Calculated properties

With DFT (PBEsol), we obtain for ilmenite-type MgGeO3 [R-3] a computed electronic band gap of 3.87 eV. As measured, MgGeO3 (Pbca) has an optical gap of 5.68 eV (polycrystal, 295 K, diffuse reflectance).
With DFT-LDA, we obtain for V<sub>Mg</sub><sup>0</sup> (4-fold site) in Mg<sub>2</sub>AsI [P3m1] (-0.75% biaxial strain in the (0001) plane of the ordered structure, 36-atom supercell) (remark: doubtful: the moment doesn't fit the electron count, so bands are partly filled on this k-mesh) a computed largest energy gap near the Fermi level of 0.822 eV and a computed energy gap between occupied and unoccupied states of 0.000 eV.
With DFT (PBEsol), we obtain for the (101) surface of CsMn2P2 [I4/mmm] (3.6 Å film) a largest local magnetic moment (spin contribution) of 2.935 Bohr magnetons.
With PW91, we obtain for the (111) surface plane of face-centered cubic palladium (t<sub>film</sub> = 11.4 Å) a DOS within ~0.2 eV of E<sub>F</sub> of 2.322 states/eV per atom.
Calculations on BaSrTiSnO<sub>6</sub> [Pmmm] with DFT (PBEsol) yield an average distance between Sn and its 6 nearest neighbours of 2.046 Å.
Calculations on the (110) surface plane of NaAgO [F-43m] (t<sub>film</sub> = 8.1 Å) with DFT (PBE) yield an electron affinity of 3.39 eV.
Calculations on the (010) surface of FeNiB2 [P21/m] (9.1 Å film) with DFT (r2SCAN) (remark: doubtful: it includes the strain energy of another functional's geometry) yield a surface energy of 3.11 J/m^2.
With DFT-LDA, we obtain for the (11-20) surface plane of NaAlSSe [R3m] (t<sub>film</sub> = 9.0 Å) an electron affinity of 3.21 eV.
With MACE-MPA-0 (machine-learned potential), we obtain for the (11-20) surface plane of wurtzite aluminum nitride [P6<sub>3</sub>mc] (t<sub>film</sub> = 9.3 Å) a surface energy of 2.12 J/m^2.
With revPBE, we obtain for Cs<sub>3</sub>RbBr<sub>2</sub>I<sub>2</sub> [I4mm] an effective mass of electrons of 0.35 m_e.
Calculations on the (110) surface plane of Mo<sub>6</sub>C<sub>5</sub> [C2/m] (t<sub>film</sub> = 13.2 Å) with DFT (r2SCAN) yield a DOS within ~0.2 eV of E<sub>F</sub> of 0.405 states/eV per atom.
With DFT-LDA, we obtain for the (11-20) surface plane of ordered Mg<sub>0.5</sub>Zn<sub>0.5</sub>O [P3m1] (t<sub>film</sub> = 8.2 Å) (remark: doubtful: it includes the strain energy of another functional's geometry) a surface energy of 1.34 J/m^2.
With rVV10, we obtain for hexagonal molybdenum ditelluride a harmonic average of the effective mass of holes over crystal directions of 1.416 m_e.
Calculations on the (11-20) surface plane of Cd<sub>2</sub>Hg<sub>2</sub>S<sub>3</sub>Se [P3m1] (t<sub>film</sub> = 10.7 Å) with DFT (PBE) yield a valence band maximum below the vacuum level of 5.61 eV.
Calculations on In substituting for Nb in NbZrO4 [P-4m2] (under -2.4% of biaxial strain in the (001) plane, 1 in 4) with DFT (PBEsol) yield a lattice parameter a of 3.473 Å, a c-axis lattice parameter of 5.258 Å, an avg. dopant–NN distance (8 neighbors) of 2.287 Å and a ΔV<sub>atom</sub>/V<sub>atom</sub> of 2.487 %.
Calculations on the (11-20) surface plane of BeZn<sub>2</sub>S<sub>2</sub>Se [P3m1] (t<sub>film</sub> = 3.7 Å) with HSE06@PBE yield an electron affinity of 2.70 eV.
With hybrid DFT (HSE06), we obtain for the (10-10) surface plane of ordered Ga<sub>0.5</sub>In<sub>0.5</sub>N [R-3m] (t<sub>film</sub> = 5.4 Å) a computed minimum vertical band gap of 0.288 eV. Experiment gives Ga0.5In0.5N (alloy, wurtzite, P63mc) a band gap of 1.75 eV (film, 295 K, optical absorption).
With PET-MAD-S 1.6+D3(BJ) (machine-learned potential), we obtain for a two-dimensional structure of ordered W<sub>0.5</sub>Mo<sub>0.5</sub>Se<sub>2</sub> [Pmma] (2L) a cleaving energy of 0.46 J/m^2.
Calculations on YScIn<sub>2</sub>N<sub>4</sub> [Cm] with DFT (PBEsol) yield a harmonic average of the effective mass of holes over crystal directions of 0.557 m_e.
With DFT (PBE), we obtain for the (100) surface plane of In<sub>2</sub>AlP<sub>2</sub>As [Imm2] (t<sub>film</sub> = 8.3 Å) a surface energy of 0.61 J/m^2.
With MACE-MPA-0 (machine-learned potential), we obtain for C<sub>As</sub> in ordered AlP<sub>0.75</sub>As<sub>0.25</sub> [R3m] (1 of 4 replaced) a ΔE<sub>sub</sub> of 1.44 eV.
With DFT (PBEsol), we obtain for Se<sub>I</sub> in ordered CuI<sub>0.25</sub>Cl<sub>0.75</sub> [R3m] (ε<sub>biaxial</sub> = -1%, strain plane (111) in the ordered-cell basis, doping level 1/4) a lattice parameter a of 7.671 Å, a c-axis lattice parameter of 9.432 Å, an avg. dopant–NN distance (4 neighbors) of 2.282 Å and a ΔV<sub>atom</sub>/V<sub>atom</sub> of -0.979 %.
With DFT-LDA, we obtain for FeNiSi4 [R-3m] a C<sub>33</sub> of 320.6 GPa, a C<sub>44</sub> of 67.77 GPa, a Poisson's ratio (Hill) of 0.330, a longitudinal sound velocity v<sub>l</sub> (polycrystalline) of 7.575 km/s, a v<sub>t</sub> (polycrystal) of 3.817 km/s and a Debye characteristic temperature from elastic data of 550.3 K.
With WC, we obtain for the (110) surface plane of RhAl<sub>3</sub> [P4/mmm] (t<sub>film</sub> = 10.1 Å) a DOS within ~0.2 eV of E<sub>F</sub> of 0.601 states/eV per atom.